VIr2Zn in P4/mmm (at 8 GPa) was studied in hybrid DFT (HSE06), where its calculated VBM–CBM gap equals 0.00 eV.

Within hybrid DFT (HSE06), Ca4NPTe in Cmcm is found to have a calculated VBM–CBM gap of 1.54 eV.

WB2 in Cmmm was studied in OFR2, where its calculated VBM–CBM gap equals 0.00 eV. When WB2 (P63/mmc) is measured, the band gap is 0 eV (metallic, no gap).

Lu2In in P63/mmc was studied in optB88-vdW, where its calculated VBM–CBM gap equals 0.00 eV.

HfMn3CuZn in R3m was studied in WC, where its calculated VBM–CBM gap equals 0.00 eV.

SnSi3 in Cmcm (-3% biaxial strain in the (001) plane, other dimensions held) was studied in hybrid DFT (HSE06), where its calculated VBM–CBM gap equals 0.00 eV.

Within HISS+SOC, Ga3Al4N7 in R3m is found to have a calculated VBM–CBM gap of 4.78 eV.

Within evGW0@PBEsol, Na6OTe2 in Fm-3m is found to have a calculated VBM–CBM gap of 1.71 eV.